Relaxed structures from a DFT study of Au on Ga's site in GaP (F-43m)

They can include metastable forms and reference structures, such as a clean host or a free molecule. Learned potentials proposed many of the starting structures, and made any amorphous part.

A periodic cell (AuGa26P27, atomic moments summing to 1.2 μB), relaxed in r2SCAN with forces of up to 0.12 eV/Å left:
54
Lattice="-8.178 0 8.178 0 8.178 8.178 -8.178 8.178 0" pbc="T T T"
Ga -2.73 0.025 2.73
Ga -5.455 2.735 2.723
Ga -2.714 5.431 2.716
Ga -8.173 5.467 2.732
Ga -8.164 10.891 2.734
Ga -5.41 8.168 2.769
P -4.087 4.082 4.091
P -6.806 6.808 4.106
P -9.538 9.539 4.101
Ga -5.45 0.025 5.447
Ga -2.765 8.174 5.413
Ga -2.722 2.736 5.457
Ga -5.461 5.43 5.464
Ga -10.903 5.455 5.454
Ga -8.175 8.176 5.457
P -6.827 4.056 6.823
P -9.537 6.809 6.818
P -4.101 6.809 6.809
P -12.257 9.539 6.819
P -6.814 9.543 6.817
P -9.535 12.275 6.82
Au -8.185 0.134 8.173
Ga -8.178 5.441 8.178
Ga -13.629 5.469 8.184
Ga -2.721 5.474 8.172
Ga -10.899 8.176 8.181
Ga -5.455 8.177 8.176
Ga -13.626 10.891 8.191
Ga -8.176 10.91 8.18
Ga -2.735 10.892 8.156
P -9.531 4.056 9.531
P -12.251 6.808 9.55
P -6.818 6.81 9.538
P -9.54 9.543 9.541
P -4.097 9.54 9.538
P -12.261 12.272 9.548
P -6.816 12.275 9.541
P -14.909 9.514 9.629
P -9.547 14.986 9.565
Ga -5.454 5.457 10.902
Ga -8.18 8.176 10.899
Ga -10.903 10.907 10.905
P -9.547 6.81 12.255
P -6.818 9.54 12.257
P -12.267 9.554 12.267
P -14.985 12.272 12.273
P -9.547 12.274 12.261
P -12.266 14.989 12.268
Ga -8.183 5.472 13.631
Ga -13.629 10.907 13.631
Ga -8.201 10.892 13.617
P -9.625 9.53 14.903
P -12.273 12.274 14.988
P -14.973 14.987 14.983

A periodic cell (AuGa26P27, charge +2), relaxed in r2SCAN:
54
Lattice="-8.178 0 8.178 0 8.178 8.178 -8.178 8.178 0" pbc="T T T"
Ga -2.772 0.068 2.746
Ga -2.72 5.395 2.703
Ga -8.168 5.489 2.73
Ga -8.188 10.875 2.738
Ga -5.381 8.125 2.798
P -4.096 4.061 4.083
P -6.809 6.793 4.117
P -9.543 9.525 4.111
Ga -5.434 0.067 5.407
Ga -2.804 8.133 5.376
Ga -2.723 2.745 5.455
Ga -5.476 5.396 5.457
Ga -10.902 5.459 5.454
Ga -8.177 8.168 5.465
Ga -5.466 10.901 5.456
P -6.843 4.021 6.823
P -9.539 6.796 6.818
P -4.135 6.794 6.792
P -12.245 9.524 6.813
P -6.829 9.541 6.813
P -9.54 12.282 6.815
Ga -2.74 5.493 8.137
Au -8.187 0.124 8.17
Ga -8.191 5.424 8.167
Ga -13.631 5.49 8.197
Ga -10.891 8.169 8.18
Ga -5.486 8.165 8.161
Ga -13.623 10.873 8.162
Ga -8.185 10.918 8.172
Ga -2.758 10.877 8.166
P -9.533 4.019 9.516
P -12.237 6.793 9.548
P -6.837 6.789 9.521
P -9.543 9.541 9.527
P -4.132 9.528 9.523
P -12.268 12.26 9.544
P -6.833 12.287 9.527
P -14.899 9.431 9.641
P -9.575 15.022 9.568
Ga -5.472 5.456 10.884
Ga -8.196 8.165 10.872
Ga -10.902 10.901 10.89
Ga -5.474 10.929 10.884
P -9.565 6.796 12.223
P -6.835 9.529 12.226
P -12.272 9.555 12.262
P -14.989 12.262 12.271
P -9.562 12.265 12.251
P -12.277 14.964 12.258
Ga -8.216 5.493 13.613
Ga -8.195 10.877 13.6
P -9.648 9.449 14.885
P -12.282 12.266 14.974
P -14.968 15.02 14.959

A periodic cell (AuGa26P27, charge -2), relaxed in r2SCAN with forces of up to 0.11 eV/Å left:
54
Lattice="-8.178 0 8.178 0 8.178 8.178 -8.178 8.178 0" pbc="T T T"
P -4.09 4.093 4.091
P -6.816 6.814 4.076
P -9.542 9.539 4.083
Ga -8.177 8.177 5.442
Ga -5.459 5.462 5.459
Ga -10.899 10.906 5.457
P -6.813 4.073 6.816
P -9.542 6.81 6.815
P -4.074 6.814 6.819
P -12.275 9.54 6.813
P -6.814 9.54 6.815
P -9.54 12.281 6.817
Au -8.181 0.049 8.173
Ga -8.177 5.441 8.177
Ga -10.915 8.179 8.178
Ga -5.442 8.177 8.178
Ga -13.64 10.89 8.223
Ga -8.178 10.918 8.178
Ga -10.885 13.649 8.226
P -9.539 4.075 9.542
P -12.28 6.814 9.539
P -6.813 6.81 9.544
P -9.54 9.54 9.542
P -4.08 9.539 9.544
P -12.267 12.266 9.539
P -6.815 12.282 9.54
P -14.968 9.561 9.567
P -9.552 14.982 9.558
Ga -10.898 5.46 10.897
Ga -13.646 8.223 10.887
Ga -8.178 8.178 10.915
Ga -16.313 10.889 10.894
Ga -10.913 10.909 10.916
Ga -5.457 10.906 10.898
Ga -13.624 13.619 10.911
Ga -8.224 13.649 10.886
Ga -10.891 16.315 10.892
P -9.538 6.812 12.28
P -12.266 9.529 12.269
P -6.811 9.54 12.276
P -14.996 12.265 12.267
P -9.535 12.264 12.269
P -12.265 14.989 12.267
Ga -10.887 8.223 13.646
Ga -13.619 10.909 13.62
Ga -8.221 10.889 13.641
Ga -16.31 13.649 13.648
Ga -10.909 13.617 13.624
Ga -13.641 16.316 13.641
P -9.566 9.563 14.967
P -12.264 12.264 14.999
P -14.978 14.982 14.979
Ga -10.892 10.889 16.313
Ga -13.648 13.649 16.309

A periodic cell (AuGa26P27, charge -1, atomic moments summing to 0.6 μB), relaxed in r2SCAN:
54
Lattice="-8.178 0 8.178 0 8.178 8.178 -8.178 8.178 0" pbc="T T T"
Ga -10.865 8.174 2.69
P -4.084 4.076 4.086
P -6.807 6.811 4.082
P -9.524 9.542 4.075
Ga -5.448 5.452 5.45
Ga -8.172 8.176 5.442
Ga -10.902 10.891 5.448
P -6.811 4.085 6.814
P -9.537 6.813 6.812
P -4.076 6.811 6.808
P -12.275 9.538 6.823
P -6.805 9.537 6.809
P -9.541 12.252 6.81
Au -8.174 0.062 8.173
Ga -8.175 5.449 8.177
Ga -10.907 8.175 8.178
Ga -5.439 8.175 8.171
Ga -13.635 10.912 8.21
Ga -8.175 10.899 8.176
Ga -10.895 13.627 8.183
P -9.536 4.083 9.539
P -12.271 6.811 9.54
P -6.807 6.814 9.539
P -9.541 9.536 9.544
P -4.07 9.54 9.525
P -12.26 12.271 9.544
P -6.808 12.252 9.542
P -9.522 14.931 9.531
P -14.95 9.565 9.581
Ga -10.901 5.454 10.899
Ga -13.633 8.208 10.896
Ga -8.177 8.174 10.907
Ga -16.313 10.914 10.892
Ga -10.909 10.905 10.913
Ga -5.445 10.89 10.9
Ga -13.623 13.629 10.906
Ga -8.181 13.625 10.9
P -9.539 6.81 12.27
P -12.261 9.529 12.264
P -6.819 9.538 12.274
P -14.983 12.271 12.269
P -9.538 12.271 12.263
P -12.261 15.001 12.265
Ga -10.891 8.21 13.631
Ga -13.614 10.904 13.618
Ga -8.206 10.912 13.633
Ga -16.347 13.624 13.629
Ga -10.903 13.628 13.625
Ga -13.66 16.349 13.659
P -9.569 9.565 14.945
P -12.263 12.27 14.988
P -15.001 14.929 14.998
Ga -10.884 10.909 16.313
Ga -13.632 13.625 16.346

A periodic cell (AuGa26P27, charge +1, atomic moments summing to 0.6 μB), relaxed in r2SCAN:
54
Lattice="-8.178 0 8.178 0 8.178 8.178 -8.178 8.178 0" pbc="T T T"
Ga -2.716 0.048 2.719
Ga -5.447 2.731 2.725
Ga -8.156 5.46 2.733
Ga -5.407 8.172 2.767
P -4.082 4.077 4.087
P -6.799 6.803 4.101
P -9.523 9.534 4.098
Ga -2.724 2.731 5.449
Ga -5.454 0.044 5.45
Ga -5.453 5.433 5.458
Ga -10.894 5.463 5.454
Ga -8.165 8.172 5.457
Ga -5.45 10.902 5.453
P -6.822 4.058 6.82
P -9.532 6.811 6.819
P -4.095 6.806 6.805
P -12.255 9.532 6.825
P -6.811 9.538 6.816
P -9.533 12.258 6.81
Au -8.183 0.106 8.169
Ga -8.173 5.448 8.174
Ga -13.619 5.463 8.192
Ga -2.718 5.469 8.152
Ga -10.896 8.172 8.185
Ga -5.453 8.174 8.17
Ga -13.62 10.905 8.181
Ga -8.172 10.908 8.178
P -9.524 4.056 9.525
P -6.816 6.811 9.534
P -9.535 9.538 9.537
P -4.091 9.536 9.527
P -12.255 12.27 9.549
P -6.806 12.261 9.54
P -12.25 6.802 9.55
P -14.916 9.499 9.615
P -9.532 14.964 9.554
Ga -10.89 5.429 10.892
Ga -5.453 5.463 10.894
Ga -8.181 8.173 10.896
Ga -16.342 10.903 10.908
Ga -10.898 10.903 10.9
P -9.546 6.803 12.252
P -6.823 9.535 12.256
P -12.262 9.55 12.265
P -14.975 12.268 12.269
P -9.55 12.271 12.256
P -12.261 14.985 12.262
Ga -8.191 5.466 13.622
Ga -10.938 8.176 13.588
Ga -8.192 10.908 13.613
P -9.608 9.516 14.908
P -12.266 12.269 14.976
P -14.98 14.965 14.99
Ga -10.907 10.903 16.336

A periodic cell (AuGa63P64, atomic moments summing to 1.2 μB), relaxed in r2SCAN:
128
Lattice="-10.904 0 10.904 0 10.904 10.904 -10.904 10.904 0" pbc="T T T"
Ga -2.72 0.011 2.719
Ga -5.453 2.729 2.725
Ga -8.179 5.455 2.726
Ga -10.899 8.195 2.724
Ga -10.89 13.616 2.724
P -4.088 4.088 4.088
P -6.815 6.815 4.089
P -9.532 9.543 4.097
P -12.264 12.267 4.093
Ga -5.453 0.011 5.452
Ga -8.18 2.73 5.451
Ga -2.725 2.729 5.452
Ga -10.907 5.456 5.451
Ga -5.453 5.453 5.451
Ga -13.629 8.179 5.452
Ga -8.178 8.177 5.457
Ga -10.901 10.903 5.454
P -6.817 4.088 6.817
P -9.542 6.81 6.817
P -4.09 6.815 6.814
P -12.267 9.54 6.816
P -6.814 9.544 6.813
P -14.991 12.267 6.817
P -9.54 12.271 6.816
P -12.265 14.996 6.815
Ga -8.186 0.011 8.184
Ga -5.452 2.729 8.179
Ga -8.188 5.442 8.185
Ga -13.63 5.453 8.178
Ga -2.726 5.455 8.178
Ga -16.356 8.179 8.179
Ga -10.903 8.178 8.178
Ga -5.458 8.178 8.176
Ga -13.629 10.903 8.18
Ga -8.178 10.906 8.177
Ga -10.903 13.634 8.178
P -9.552 4.066 9.546
P -12.267 6.815 9.542
P -6.819 6.811 9.541
P -14.993 9.54 9.541
P -9.541 9.542 9.541
P -4.097 9.545 9.531
P -17.717 12.267 9.544
P -12.268 12.27 9.54
P -6.817 12.27 9.541
P -14.994 14.996 9.543
P -9.54 15 9.539
P -12.268 17.724 9.54
Au -10.912 0.134 10.897
Ga -10.905 5.446 10.903
Ga -16.357 5.456 10.902
Ga -5.453 5.456 10.903
Ga -19.087 8.196 10.91
Ga -13.63 8.178 10.905
Ga -8.18 8.177 10.903
Ga -2.718 8.201 10.896
Ga -16.355 10.903 10.907
Ga -10.905 10.907 10.904
Ga -5.454 10.904 10.901
Ga -19.088 13.614 10.918
Ga -13.63 13.634 10.905
Ga -8.179 13.635 10.903
Ga -10.904 16.363 10.905
P -12.261 4.066 12.257
P -14.991 6.811 12.266
P -9.542 6.812 12.266
P -17.712 9.543 12.276
P -12.267 9.542 12.267
P -6.816 9.54 12.266
P -20.372 12.245 12.344
P -14.993 12.27 12.268
P -9.541 12.27 12.267
P -4.092 12.268 12.263
P -17.716 14.995 12.271
P -12.27 14.999 12.268
P -6.814 14.997 12.265
P -14.99 17.727 12.265
P -9.54 17.724 12.268
P -12.268 20.441 12.279
Ga -13.623 5.442 13.621
Ga -8.179 5.453 13.63
Ga -16.351 8.178 13.631
Ga -10.905 8.177 13.628
Ga -5.453 8.181 13.628
Ga -13.632 10.906 13.631
Ga -8.18 10.903 13.627
Ga -16.355 13.631 13.634
Ga -10.905 13.635 13.629
Ga -13.631 16.365 13.631
Ga -19.037 10.911 13.676
P -12.267 6.811 14.989
P -14.995 9.544 14.994
P -9.542 9.54 14.991
P -17.693 12.276 15.019
P -12.268 12.27 14.991
P -6.818 12.267 14.99
P -20.441 14.996 14.998
P -14.992 15 14.991
P -9.543 14.997 14.994
P -17.72 17.722 14.992
P -12.265 17.724 14.992
P -14.993 20.445 14.993
Ga -10.904 5.456 16.356
Ga -13.632 8.178 16.35
Ga -8.181 8.18 16.355
Ga -16.357 10.911 16.355
Ga -10.907 10.904 16.353
Ga -19.078 13.632 16.357
Ga -13.634 13.632 16.354
Ga -16.357 16.36 16.355
P -12.277 9.545 17.711
P -15.021 12.276 17.691
P -9.546 12.268 17.715
P -17.721 15 17.72
P -12.273 15 17.709
P -20.448 17.726 17.722
P -14.993 17.721 17.719
P -17.72 20.445 17.719
Ga -13.677 10.916 19.034
Ga -10.912 8.2 19.088
Ga -16.358 13.631 19.078
Ga -10.928 13.619 19.075
Ga -19.082 16.365 19.081
P -12.345 12.258 20.363
P -15.001 14.999 20.44
P -17.721 17.725 20.447
P -20.437 20.441 20.441
Ga -13.633 13.617 21.786

A periodic cell (AuGa63P64, charge -2), relaxed in r2SCAN:
128
Lattice="-10.904 0 10.904 0 10.904 10.904 -10.904 10.904 0" pbc="T T T"
P -4.089 4.09 4.089
P -6.817 6.819 4.086
P -9.545 9.544 4.072
P -12.267 12.266 4.074
Ga -8.188 8.191 5.441
Ga -10.905 10.906 5.436
Ga -13.621 13.624 5.443
Ga -5.453 5.457 5.452
P -6.815 4.09 6.816
P -9.539 6.816 6.813
P -4.087 6.819 6.817
P -12.267 9.542 6.812
P -6.813 9.54 6.813
P -14.993 12.271 6.815
P -9.542 12.267 6.812
P -12.269 14.996 6.815
Ga -8.187 5.446 8.186
Ga -10.906 8.177 8.175
Ga -5.442 8.191 8.188
Ga -13.632 10.903 8.176
Ga -8.175 10.907 8.175
Ga -16.365 13.624 8.187
Ga -10.902 13.634 8.175
Ga -13.62 16.369 8.188
P -9.542 4.075 9.543
P -12.266 6.813 9.542
P -6.814 6.816 9.539
P -14.996 9.542 9.541
P -9.54 9.541 9.54
P -4.072 9.543 9.546
P -17.734 12.266 9.541
P -12.267 12.269 9.54
P -6.812 12.267 9.542
P -14.993 14.996 9.539
P -9.541 14.997 9.541
P -12.264 17.738 9.544
Au -10.907 0.029 10.901
Ga -10.904 5.437 10.904
Ga -13.632 8.177 10.902
Ga -8.176 8.177 10.906
Ga -16.372 10.906 10.903
Ga -10.904 10.905 10.904
Ga -5.436 10.905 10.905
Ga -19.097 13.616 10.946
Ga -13.632 13.634 10.906
Ga -8.176 13.634 10.902
Ga -16.355 16.358 10.912
Ga -10.904 16.373 10.904
Ga -13.611 19.102 10.949
P -12.266 4.075 12.266
P -14.995 6.816 12.269
P -9.542 6.813 12.266
P -17.737 9.544 12.262
P -12.268 9.541 12.268
P -6.812 9.542 12.267
P -20.424 12.289 12.288
P -14.996 12.267 12.266
P -9.54 12.269 12.268
P -4.074 12.266 12.267
P -17.71 15.003 12.263
P -12.267 14.997 12.267
P -6.815 14.996 12.269
P -15.002 17.712 12.265
P -9.544 17.738 12.264
P -12.282 20.433 12.283
Ga -13.622 5.445 13.621
Ga -16.367 8.191 13.619
Ga -10.902 8.177 13.633
Ga -19.101 10.947 13.611
Ga -13.633 10.907 13.633
Ga -8.176 10.903 13.632
Ga -21.767 13.616 13.615
Ga -16.363 13.633 13.633
Ga -10.906 13.634 13.633
Ga -5.444 13.624 13.621
Ga -19.08 16.351 13.632
Ga -13.634 16.363 13.634
Ga -8.189 16.369 13.619
Ga -16.352 19.078 13.634
Ga -10.948 19.102 13.611
Ga -13.615 21.766 13.615
P -12.269 6.816 14.995
P -14.995 9.54 14.995
P -9.541 9.542 14.996
P -17.712 12.263 15
P -12.266 12.267 14.997
P -6.815 12.271 14.993
P -20.449 15.003 15.001
P -14.992 14.99 14.993
P -9.539 14.996 14.993
P -17.72 17.718 14.992
P -12.265 17.712 15.001
P -15.003 20.447 15.003
Ga -19.079 13.633 16.348
Ga -13.62 8.191 16.366
Ga -16.356 10.918 16.356
Ga -10.903 10.905 16.372
Ga -13.633 13.633 16.364
Ga -8.187 13.624 16.365
Ga -21.799 16.358 16.357
Ga -16.356 16.355 16.356
Ga -10.914 16.358 16.355
Ga -19.079 19.079 16.361
Ga -13.633 19.078 16.351
Ga -16.356 21.804 16.356
P -12.263 9.544 17.736
P -15 12.262 17.712
P -9.541 12.266 17.734
P -17.719 14.989 17.72
P -12.262 15.003 17.711
P -20.447 17.712 17.711
P -14.991 17.718 17.721
P -17.709 20.447 17.709
Ga -13.612 10.946 19.101
Ga -16.348 13.633 19.079
Ga -10.944 13.616 19.097
Ga -13.632 16.35 19.08
Ga -19.078 16.363 19.078
Ga -21.764 19.102 19.101
Ga -16.361 19.078 19.078
Ga -19.097 21.766 19.097
P -12.288 12.29 20.423
P -15.001 15.003 20.45
P -17.71 17.712 20.447
P -20.43 20.433 20.43
Ga -13.615 13.616 21.767
Ga -16.357 16.358 21.799
Ga -19.101 19.102 21.763

A periodic cell (AuGa63P64, charge -1, atomic moments summing to 0.6 μB), relaxed in r2SCAN:
128
Lattice="-10.904 0 10.904 0 10.904 10.904 -10.904 10.904 0" pbc="T T T"
Ga -13.586 10.901 2.684
P -4.086 4.087 4.086
P -6.814 6.814 4.089
P -9.538 9.544 4.082
P -12.252 12.272 4.075
Ga -2.721 2.719 5.442
Ga -10.906 5.456 5.449
Ga -13.629 8.184 5.447
Ga -8.18 8.184 5.448
Ga -10.902 10.905 5.444
Ga -5.452 0.006 5.452
Ga -5.452 5.45 5.452
P -6.818 4.088 6.818
P -9.541 6.818 6.815
P -4.089 6.814 6.814
P -12.266 9.544 6.814
P -6.813 9.543 6.814
P -14.991 12.267 6.816
P -9.54 12.267 6.813
P -12.268 14.988 6.811
Ga -5.463 2.718 8.183
Ga -2.728 5.448 8.177
Ga -8.183 5.452 8.184
Ga -16.362 8.185 8.178
Ga -10.905 8.181 8.178
Ga -5.446 8.185 8.181
Ga -13.63 10.903 8.178
Ga -8.176 10.907 8.177
Ga -10.903 13.629 8.175
Ga -10.897 19.077 8.178
P -9.544 4.089 9.544
P -12.269 6.819 9.539
P -6.814 6.819 9.541
P -14.994 9.544 9.542
P -9.54 9.543 9.54
P -4.079 9.545 9.538
P -12.266 12.266 9.541
P -6.812 12.267 9.54
P -14.997 14.987 9.539
P -9.539 14.989 9.54
P -12.271 17.709 9.536
P -17.736 12.27 9.555
Au -10.903 0.062 10.903
Ga -16.358 5.456 10.901
Ga -10.904 5.456 10.904
Ga -5.448 5.456 10.905
Ga -13.63 8.181 10.902
Ga -8.177 8.181 10.905
Ga -16.365 10.905 10.906
Ga -10.904 10.904 10.904
Ga -5.442 10.905 10.901
Ga -19.091 13.644 10.941
Ga -13.632 13.629 10.905
Ga -8.175 13.629 10.903
Ga -10.904 16.356 10.904
Ga -13.625 19.08 10.911
Ga -8.182 19.08 10.896
P -12.263 4.089 12.264
P -14.993 6.819 12.266
P -9.538 6.819 12.269
P -17.729 9.546 12.269
P -12.267 9.543 12.268
P -6.812 9.544 12.265
P -20.409 12.303 12.31
P -14.995 12.267 12.267
P -9.541 12.266 12.266
P -4.071 12.271 12.252
P -17.707 15.012 12.272
P -12.267 14.989 12.268
P -6.81 14.987 12.268
P -14.999 17.716 12.268
P -9.536 17.71 12.271
P -12.25 20.387 12.257
Ga -13.625 5.452 13.624
Ga -16.361 8.185 13.626
Ga -10.902 8.181 13.63
Ga -5.446 8.185 13.629
Ga -19.087 10.941 13.627
Ga -13.631 10.907 13.631
Ga -8.177 10.903 13.629
Ga -21.77 13.648 13.626
Ga -16.358 13.635 13.633
Ga -10.904 13.629 13.632
Ga -5.44 13.622 13.623
Ga -19.074 16.365 13.636
Ga -13.63 16.359 13.63
Ga -8.176 16.351 13.63
Ga -10.91 19.078 13.629
P -12.266 6.818 14.992
P -14.994 9.543 14.993
P -9.54 9.544 14.994
P -17.708 12.272 15.004
P -12.267 12.267 14.995
P -6.815 12.266 14.991
P -20.438 15.014 15.007
P -14.992 14.998 14.992
P -9.539 14.988 14.996
P -17.714 17.733 14.997
P -12.268 17.715 15
P -14.982 20.457 14.982
Ga -10.902 5.456 16.359
Ga -13.627 8.184 16.359
Ga -8.178 8.184 16.361
Ga -16.355 10.917 16.355
Ga -10.905 10.904 16.363
Ga -19.078 13.635 16.355
Ga -13.633 13.635 16.357
Ga -8.182 13.623 16.364
Ga -16.355 16.36 16.356
P -12.269 9.544 17.725
P -15.002 12.271 17.708
P -9.553 12.271 17.732
P -17.718 14.998 17.72
P -12.272 15.013 17.706
P -20.443 17.714 17.711
P -14.997 17.732 17.715
P -17.729 20.458 17.729
Ga -13.624 10.941 19.084
Ga -16.353 13.635 19.079
Ga -10.939 13.646 19.085
Ga -19.081 16.359 19.082
Ga -13.636 16.364 19.075
Ga -19.125 21.804 19.123
P -12.301 12.303 20.402
P -15.003 15.012 20.44
P -17.712 17.716 20.444
P -20.461 20.386 20.454
Ga -13.618 13.643 21.769

A periodic cell (AuGa63P64, charge +1, atomic moments summing to 0.6 μB), relaxed in r2SCAN:
128
Lattice="-10.904 0 10.904 0 10.904 10.904 -10.904 10.904 0" pbc="T T T"
Ga -5.456 5.459 0.004
Ga -8.177 8.192 0.012
Ga -2.714 0.029 2.714
Ga -5.451 2.731 2.723
Ga -8.176 5.455 2.727
Ga -10.892 8.188 2.734
Ga -5.448 8.174 2.728
P -4.087 4.084 4.087
P -6.813 6.811 4.091
P -9.531 9.54 4.099
P -12.259 12.267 4.092
Ga -10.9 5.459 5.449
Ga -2.728 8.175 5.446
Ga -5.453 0.02 5.451
Ga -8.181 2.731 5.452
Ga -2.726 2.731 5.452
Ga -5.452 5.451 5.452
Ga -0.007 5.458 5.453
Ga -13.627 8.188 5.452
Ga -8.176 8.174 5.458
Ga -10.9 10.903 5.455
Ga -5.453 10.906 5.451
Ga -8.178 13.636 5.458
P -6.817 4.084 6.816
P -9.541 6.81 6.821
P -4.091 6.812 6.814
P -12.266 9.543 6.818
P -6.815 9.538 6.816
P -14.993 12.268 6.816
P -9.54 12.267 6.816
P -12.268 14.993 6.815
Ga -8.193 0.029 8.187
Ga -5.455 2.731 8.179
Ga -8.184 5.444 8.183
Ga -13.635 5.461 8.174
Ga -2.729 5.455 8.175
Ga -16.357 8.189 8.182
Ga -10.905 8.178 8.18
Ga -5.456 8.176 8.177
Ga -13.629 10.908 8.18
Ga -8.177 10.905 8.178
Ga -10.904 13.633 8.178
Ga -8.184 16.364 8.183
P -9.552 4.068 9.547
P -12.267 6.811 9.541
P -6.822 6.811 9.541
P -14.992 9.543 9.543
P -9.541 9.54 9.54
P -4.095 9.544 9.532
P -17.72 12.266 9.55
P -12.266 12.269 9.542
P -6.815 12.268 9.539
P -14.994 14.993 9.54
P -9.544 14.995 9.543
P -12.268 17.72 9.538
Au -10.916 0.103 10.893
Ga -10.905 5.45 10.903
Ga -5.451 5.458 10.896
Ga -13.628 8.179 10.902
Ga -8.181 8.18 10.904
Ga -2.721 8.198 10.888
Ga -16.355 10.904 10.909
Ga -10.904 10.905 10.904
Ga -5.455 10.904 10.899
Ga -19.084 13.629 10.914
Ga -13.631 13.633 10.904
Ga -8.177 13.633 10.902
Ga -10.904 16.365 10.904
P -12.26 4.068 12.257
P -14.987 6.81 12.266
P -9.543 6.812 12.265
P -17.712 9.54 12.276
P -12.268 9.54 12.267
P -6.818 9.543 12.265
P -20.383 12.239 12.337
P -14.992 12.268 12.267
P -9.542 12.27 12.265
P -4.088 12.267 12.255
P -17.716 14.999 12.274
P -12.265 14.995 12.264
P -6.815 14.993 12.266
P -14.992 17.726 12.266
P -9.539 17.72 12.27
P -12.257 20.423 12.277
Ga -13.625 5.444 13.624
Ga -8.178 5.461 13.631
Ga -10.904 8.18 13.627
Ga -5.453 8.188 13.624
Ga -13.631 10.905 13.631
Ga -8.181 10.908 13.627
Ga -21.797 13.632 13.633
Ga -16.352 13.635 13.629
Ga -10.905 13.633 13.63
Ga -13.625 16.365 13.623
Ga -19.04 10.911 13.674
P -12.267 6.811 14.986
P -14.994 9.538 14.992
P -9.543 9.543 14.99
P -17.697 12.28 15.016
P -12.27 12.269 14.992
P -6.817 12.268 14.991
P -20.438 15.001 14.999
P -14.993 15.005 14.987
P -9.541 14.994 14.992
P -17.717 17.727 14.993
P -12.27 17.722 14.995
P -14.988 20.447 14.986
Ga -13.634 13.639 16.349
Ga -8.182 8.188 16.353
Ga -10.91 10.905 16.352
Ga -16.357 16.365 16.355
P -12.277 9.543 17.71
P -15.019 12.281 17.693
P -9.553 12.268 17.717
P -17.723 15.006 17.72
P -12.277 15.007 17.706
P -20.444 17.724 17.717
P -14.997 17.729 17.716
P -17.726 20.447 17.724
Ga -13.673 10.918 19.037
Ga -10.919 8.194 19.079
Ga -16.363 13.638 19.079
Ga -10.926 13.64 19.069
P -12.335 12.258 20.367
P -15.002 15.004 20.436
P -17.719 17.724 20.443
P -20.443 20.423 20.446
Ga -13.636 13.634 21.788

A periodic cell (AuGa26P27, charge +2), relaxed in HSE06:
54
Lattice="-8.178 0 8.178 0 8.178 8.178 -8.178 8.178 0" pbc="T T T"
Ga -2.764 0.081 2.744
Ga -2.72 5.396 2.707
Ga -8.16 5.487 2.728
Ga -8.193 10.869 2.728
Ga -5.371 8.109 2.809
P -4.099 4.061 4.08
P -6.814 6.792 4.125
P -9.539 9.53 4.117
Ga -5.435 0.08 5.414
Ga -2.816 8.12 5.362
Ga -2.724 2.75 5.455
Ga -5.473 5.394 5.459
Ga -10.904 5.454 5.455
Ga -8.18 8.165 5.472
Ga -5.475 10.902 5.46
P -6.845 4.024 6.82
P -9.538 6.788 6.818
P -4.138 6.797 6.798
P -12.241 9.529 6.817
P -6.832 9.542 6.816
P -9.539 12.284 6.817
Ga -2.74 5.49 8.134
Au -8.188 0.15 8.171
Ga -8.187 5.421 8.17
Ga -13.633 5.489 8.2
Ga -10.885 8.164 8.176
Ga -5.488 8.167 8.164
Ga -13.632 10.868 8.159
Ga -8.186 10.917 8.171
Ga -2.746 10.87 8.167
P -9.534 4.025 9.515
P -12.232 6.792 9.543
P -6.837 6.793 9.521
P -9.541 9.542 9.524
P -4.13 9.532 9.52
P -12.273 12.258 9.541
P -6.833 12.287 9.524
P -9.566 15.026 9.559
P -14.89 9.413 9.651
Ga -5.475 5.457 10.882
Ga -8.194 8.167 10.87
Ga -10.896 10.902 10.883
Ga -5.476 10.925 10.883
P -9.558 6.796 12.221
P -6.838 9.532 12.228
P -9.557 12.268 12.25
P -12.275 9.57 12.26
P -14.994 12.26 12.262
P -12.276 14.969 12.257
Ga -8.217 5.488 13.614
Ga -8.198 10.873 13.606
P -9.656 9.429 14.872
P -12.282 12.263 14.981
P -14.978 15.027 14.968

A periodic cell (AuGa26P27, net moment 2 μB), relaxed in HSE06:
54
Lattice="-8.178 0 8.178 0 8.178 8.178 -8.178 8.178 0" pbc="T T T"
Ga -2.725 0.032 2.727
Ga -2.711 5.426 2.714
Ga -8.171 5.472 2.726
Ga -5.41 8.16 2.769
P -4.088 4.083 4.089
P -6.805 6.804 4.106
P -9.53 9.544 4.099
Ga -2.762 8.168 5.414
Ga -5.453 0.032 5.451
Ga -2.723 2.732 5.456
Ga -5.462 5.426 5.468
Ga -10.902 5.45 5.454
Ga -8.173 8.172 5.459
P -6.825 4.05 6.822
P -9.536 6.806 6.821
P -4.1 6.809 6.809
P -12.258 9.542 6.825
P -6.816 9.546 6.819
P -9.539 12.277 6.816
Au -8.186 0.15 8.172
Ga -8.178 5.43 8.178
Ga -13.634 5.473 8.187
Ga -2.716 5.478 8.168
Ga -10.898 8.173 8.184
Ga -5.456 8.174 8.175
Ga -13.632 10.885 8.198
Ga -8.176 10.917 8.18
P -9.532 4.05 9.531
P -6.82 6.806 9.536
P -9.537 9.546 9.539
P -4.091 9.544 9.53
P -12.258 12.275 9.539
P -6.813 12.278 9.545
P -12.252 6.804 9.551
P -14.91 9.502 9.629
P -9.541 14.997 9.558
Ga -5.455 5.452 10.901
Ga -8.18 8.174 10.899
Ga -16.334 10.887 10.905
Ga -10.902 10.909 10.903
Ga -5.454 10.906 10.9
P -9.547 6.808 12.254
P -6.826 9.546 12.262
P -12.267 9.553 12.267
P -14.995 12.276 12.276
P -9.54 12.278 12.256
P -12.267 14.994 12.267
Ga -8.185 5.478 13.636
Ga -13.631 10.91 13.632
Ga -8.211 10.891 13.625
P -9.625 9.521 14.902
P -12.277 12.278 14.995
P -14.98 14.998 14.99
Ga -10.905 10.89 16.324
